Computed values

crystal & space group & case & method & WF [eV] & lab value \\
\hline
ordered Zr$_{0.25}$Ti$_{0.75}$N & P4/mmm & (110) slab, 4.3 Å thick film & GGA-PBEsol & 2.56 & - \\
VAu$_{4}$ & I4/m & (110) slab, 13.6 Å thick film & LDA & 5.11 & - \\
Ti & P6/mmm & (10-10) surface, 18.5 Å film & GGA-PBE & 3.48 & Ti (P63/mmc): work function 4.33 eV \\
TiTaRu2 & P4/mmm & (110) surface, 8.7 Å film & LDA & 4.85 & - \\
Ge$_{5}$C & P3m1 & (11-20) slab, 5.7 Å thick film & LDA & 4.86 & - \\
Hf$_{2}$TiMoC$_{4}$ & C2/m & (010) slab, 4.7 Å thick film & GGA-PBE & 3.79 & - \\
L11 PtCu & R-3m & (10-10) surface, 5.4 Å film & GGA-PBEsol & 5.19 & - \\
Co$_{2}$Pt$_{3}$Ni & C2/m & (100) slab, 6.5 Å thick film & GGA-PBEsol & 5.46 & - \\
ordered Hf$_{0.5}$Zr$_{0.5}$Si$_{2}$ & Pmma & (100) slab, 5.5 Å thick film & GGA-PBE & 4.31 & - \\
W$_{2}$MoSi$_{6}$ & Fmmm & (100) slab, 6.8 Å thick film & GGA-PBE & 4.29 & - \\
AgAl3 & - & (100) film, about 10 Å thick ({111} on the underlying cubic axes), with Sn for the outermost Al & LDA & 4.29 & - \\
HfZr$_{2}$CN$_{2}$ & P-3m1 & (10-10) slab, 11.2 Å thick film & LDA & 3.80 & - \\